Pb4TiRuO8 in Cmmm was studied in HSE, where its magnetization M equals 0.14 Bohr magnetons per atom.

Within r²SCAN, Ni4PtFe in C2/m ([001]–[010] shear strain: +1.8%) is found to have a magnetization M of 1.04 Bohr magnetons per atom.

Ir2Co3PtFe2 in Pmmm was studied in mTASK, where its magnetization M equals 1.82 Bohr magnetons per atom.

Within HSE, CoAu2In in Pmmm is found to have a magnetization M of 0.00 Bohr magnetons per atom.

Within rSCAN, MnTiO3-II (at 10 GPa) is found to have a magnetization M of 0.00 Bohr magnetons per atom.

Within DFT-LDA, SnIn3Co2Cu2 in Pmm2 (in the Cu2Au2In3Sn lattice) is found to have a magnetization M of 0.32 Bohr magnetons per atom.

Within GGA-PBEsol, RuCr3 in Pm-3n (in the Cr3Co lattice) is found to have a magnetization M of 0.00 Bohr magnetons per atom.

Sn3VS3Se5 in Pm was studied in HSE, where its magnetization M equals 0.08 Bohr magnetons per atom.

Fe3PuB2 in P6/mmm was studied in MS-PBEl (remark: doubtful), where its magnetization M equals 0.44 Bohr magnetons per atom.

RuTl2Cl2Br4 in C2/m (-2.25% biaxial (010) strain at constant perpendicular cell length) was studied in GGA-PBEsol, where its magnetization M equals 0.22 Bohr magnetons per atom.

MnPdPtFe in I-4m2 was studied in GGA-PBEsol (remark: not the ground state), where its magnetization M equals 1.83 Bohr magnetons per atom.

CsNiO2 in Cmcm (spins ferromagnetic) was studied in PBEsol+SOC, where its magnetization M equals 0.25 Bohr magnetons per atom.

Fe2MnB2 in P4/mbm was studied in r²SCAN, where its magnetization M equals 1.40 Bohr magnetons per atom.

RhCoCuF6 in P312 was studied in HSE, where its magnetization M equals 0.33 Bohr magnetons per atom.

MoVS4 in R3m was studied in rev-vdW-DF2, where its magnetization M equals 0.12 Bohr magnetons per atom.

Within DFT-LDA, TlFe2Te3 in Cmcm is found to have a magnetization M of 0.54 Bohr magnetons per atom.

Within GGA-PBEsol, europium diselenide in P4/nmm is found to have a magnetization M of 2.11 Bohr magnetons per atom. Measurements on EuSe2 (tetragonal, I4/mcm) find a saturation moment per atom of 2.333 μB (single crystal, in a saturating field, 2 K, isothermal magnetisation).

Zn3Mn2Zr in P4/mmm was studied in rev-vdW-DF2+SOC (remark: not the ground state), where its magnetization M equals 0.99 Bohr magnetons per atom.

Within DFT-LDA, CoIrHfSc in F-43m (+1% isotropic strain within the (110) plane) is found to have a magnetization M of 0.09 Bohr magnetons per atom.

AlB2-type chromium diboride in P6/mmm (+3% biaxial (0001) strain at constant perpendicular cell length) was studied in GGA-PBEsol, where its magnetization M equals 0.24 Bohr magnetons per atom.

Within BEEF-vdW, AgMnZnAsTe4 in I-4 is found to have a magnetization M of 0.62 Bohr magnetons per atom.

Mo2FePt9 in P4/mmm (on the lattice of Cr2FePt9) was studied in r²SCAN, where its magnetization M equals 0.63 Bohr magnetons per atom.

Co2Au2TeO6 in C2/m (+1.5% isotropic strain within the (010) plane) was studied in OFR2, where its magnetization M equals 0.55 Bohr magnetons per atom.

Co3Mn in P4/mmm was studied in vdW-DF2, where its magnetization M equals 1.91 Bohr magnetons per atom. In experiments on Co0.75Mn0.25 (alloy, Fm-3m), the saturation moment per atom is 0.5 μB (magnetisation).